{"compound": "TiPtZn", "space_group": "Cmcm, #63", "system": "fixed HfPtZn cell", "method": "HSE06", "DOS within ~0.2 eV of EF [states/eV per atom]": 0.362}
{"compound": "IrZn₂", "space_group": "P6̄2m, #189", "method": "optB88-vdW", "DOS within ~0.2 eV of EF [states/eV per atom]": 0.406}
{"compound": "TiNb₂Mo₃", "space_group": "Cmm2, #35", "system": "+3.6% (100) biaxial strain", "method": "vdW-DF2", "DOS within ~0.2 eV of EF [states/eV per atom]": 1.182, "strain energy [meV/atom]": 34.88, "mean in-plane normal stress in the tension-positive convention [GPa]": 8.548}
{"compound": "Al₅P₄Sb", "space_group": "R3m, #160", "system": "+0.5% (0001) biaxial strain", "method": "PBEsol", "DOS within ~0.2 eV of EF [states/eV per atom]": 0.052, "strain energy [meV/atom]": 0.488, "mean in-plane normal stress in the tension-positive convention [GPa]": 0.762}
{"compound": "BePb₂SnTe₄", "space_group": "P2/m, #10", "method": "r2SCAN", "DOS within ~0.2 eV of EF [states/eV per atom]": 0.061}
{"compound": "C₂GeSi₂", "space_group": "R3̄m, #166", "method": "HSE06", "DOS within ~0.2 eV of EF [states/eV per atom]": 0.138}
{"compound": "BaTiAs₂", "space_group": "P6₃/mmc, #194", "system": "(0001) in-plane biaxial strain of +3.6%, no out-of-plane cell relaxation", "method": "vdW-DF3-opt2", "DOS within ~0.2 eV of EF [states/eV per atom]": 0.337}
{"compound": "YPdZnGa₂", "space_group": "I4̄m2, #119", "method": "PBEsol", "DOS within ~0.2 eV of EF [states/eV per atom]": 0.542, "Voigt–Reuss–Hill shear modulus [GPa]": 31.94, "Young's modulus (Voigt–Reuss–Hill average) [GPa]": 86.94, "elastic modulus C11 [GPa]": 123.6, "elastic modulus C12 [GPa]": 85.61, "elastic modulus C13 [GPa]": 94.16}
{"compound": "Sc₄AsSe₃", "space_group": "Cmmm, #65", "system": "+1% (001) biaxial strain", "method": "vdW-DF2", "DOS within ~0.2 eV of EF [states/eV per atom]": 0.641, "strain energy [meV/atom]": 1.549, "mean in-plane normal stress in the tension-positive convention [GPa]": 1.242}
{"compound": "VSnSSe₃", "space_group": "Cm, #8", "system": "fixed ZrSnSSe₃ cell", "method": "MN15-L", "DOS within ~0.2 eV of EF [states/eV per atom]": 0.344, "spin polarization near the Fermi level [%]": 99.99, "largest single-site spin moment (m_max) [μ_B]": 1.963}
{"compound": "Rh4TiAl5", "space_group": "P4/mmm", "method": "r2SCAN", "DOS within ~0.2 eV of EF [states/eV per atom]": 0.323}
{"compound": "Ti₃Cu₄", "space_group": "I4/mmm, #139", "system": "ε_[001] = +0.5%, uniaxial", "method": "r2SCAN", "DOS within ~0.2 eV of EF [states/eV per atom]": 0.401, "spin polarization near the Fermi level [%]": -5.11, "largest single-site spin moment (m_max) [μ_B]": 0.395, "strain energy [meV/atom]": 0.176, "uniaxial stress (+ tensile, − compressive) [GPa]": 0.698, "experimental value": "unstrained Ti3Cu4 (I4/mmm): ordered moment 0.17 μB (single crystal, for Ti, 5 K, single-crystal neutron diffraction)"}
{"compound": "SrNi₂P₂", "space_group": "I4/mmm, #139", "method": "r2SCAN", "DOS within ~0.2 eV of EF [states/eV per atom]": 0.595, "ħω_p (directional average) [eV]": 4.934, "ωp (basal plane) [eV]": 5.611, "Drude plasma energy ħω_p along the c axis [eV]": 3.173, "orientation-averaged ρλ product [10⁻¹⁶ Ω m²]": 10.69, "ρ0λ within the basal plane [10⁻¹⁶ Ω m²]": 8.276}
{"compound": "GeSc2Te4", "space_group": "R3m", "method": "vdW-DF3-opt1", "DOS within ~0.2 eV of EF [states/eV per atom]": 0.220}
{"compound": "Hf2InAlC", "space_group": "P4/mmm", "method": "PBEsol", "DOS within ~0.2 eV of EF [states/eV per atom]": 0.575, "Voigt–Reuss–Hill shear modulus [GPa]": 40.93, "Young's modulus (Voigt–Reuss–Hill average) [GPa]": 112.2, "elastic modulus C11 [GPa]": 262.5, "elastic modulus C12 [GPa]": 107.5, "elastic modulus C13 [GPa]": 85.99}
{"compound": "Ti₃TaN", "space_group": "Pm3̄m, #221", "method": "r2SCAN", "DOS within ~0.2 eV of EF [states/eV per atom]": 0.510, "Voigt–Reuss–Hill shear modulus [GPa]": 97.11, "Young's modulus (Voigt–Reuss–Hill average) [GPa]": 248.5, "elastic modulus C11 [GPa]": 284.4, "elastic modulus C12 [GPa]": 139.5, "elastic modulus C44 [GPa]": 118.2}
{"compound": "WRu₂Ga", "space_group": "P4/mmm, #123", "method": "r²SCAN+D3(BJ)-ATM+SOC", "DOS within ~0.2 eV of EF [states/eV per atom]": 0.580, "average band velocity magnitude at EF [10⁵ m/s]": 4.906}
{"compound": "Sn₉Si", "space_group": "R3m, #160", "method": "LDA", "DOS within ~0.2 eV of EF [states/eV per atom]": 0.069}
{"compound": "LaRu₂GeP", "space_group": "I4mm, #107", "method": "WC", "DOS within ~0.2 eV of EF [states/eV per atom]": 0.454}
{"compound": "ZrCu₂Ga₂", "space_group": "I4/mmm, #139", "method": "r2SCAN", "DOS within ~0.2 eV of EF [states/eV per atom]": 0.387}
{"compound": "molybdenum monocarbide", "space_group": "Cmcm, #63", "system": "at 8 GPa", "method": "PBEsol", "DOS within ~0.2 eV of EF [states/eV per atom]": 0.467, "average band velocity magnitude at EF [10⁵ m/s]": 6.062}
{"compound": "VTa₂NbC₄", "space_group": "Pmmm, #47", "method": "LDA", "DOS within ~0.2 eV of EF [states/eV per atom]": 0.410}
{"compound": "Li₃Zn", "space_group": "I4/mmm, #139", "method": "rSCAN", "DOS within ~0.2 eV of EF [states/eV per atom]": 0.370, "average band velocity magnitude at EF [10⁵ m/s]": 8.850}
{"compound": "Mo₃Co₃Al₂", "space_group": "R32, #155", "system": "at 12 GPa", "method": "HSE06", "DOS within ~0.2 eV of EF [states/eV per atom]": 0.600}
{"compound": "NbNi₂", "space_group": "Immm, #71", "system": "+1.2% (001) biaxial strain", "method": "r²SCAN+rVV10", "DOS within ~0.2 eV of EF [states/eV per atom]": 0.687, "average band velocity magnitude at EF [10⁵ m/s]": 3.850, "strain energy [meV/atom]": 3.973, "mean in-plane normal stress in the tension-positive convention [GPa]": 4.194}
{"compound": "Zr3Ga5", "space_group": "Pmmm", "method": "r2SCAN", "DOS within ~0.2 eV of EF [states/eV per atom]": 0.453}
{"compound": "HgAt", "space_group": "F-43m", "system": "on the lattice of AgAt", "method": "TASK", "DOS within ~0.2 eV of EF [states/eV per atom]": 0.540, "average band velocity magnitude at EF [10⁵ m/s]": 5.313}
{"compound": "AgCdSeF", "space_group": "P4/nmm", "method": "LDA", "DOS within ~0.2 eV of EF [states/eV per atom]": 0.137}
{"compound": "Ga₂AlNAs₂", "space_group": "Cm, #8", "method": "LDA", "DOS within ~0.2 eV of EF [states/eV per atom]": 0.032}
{"compound": "VGeBi", "space_group": "I4mm, #107", "method": "HSEsol", "DOS within ~0.2 eV of EF [states/eV per atom]": 0.600, "average band velocity magnitude at EF [10⁵ m/s]": 4.699}
{"compound": "ZrV₂B₆", "space_group": "P6/mmm, #191", "system": "fixed NbV₂B₆ cell", "method": "r2SCAN", "DOS within ~0.2 eV of EF [states/eV per atom]": 0.332}
{"compound": "Au2AgCoIn2", "space_group": "P-4m2", "method": "PBEsol", "remark": "not the ground state", "DOS within ~0.2 eV of EF [states/eV per atom]": 0.687, "spin polarization near the Fermi level [%]": -45.64, "elastic modulus C11 [GPa]": 84.08, "elastic modulus C12 [GPa]": 103.3, "elastic modulus C13 [GPa]": 96.57, "elastic modulus C33 [GPa]": 124.9}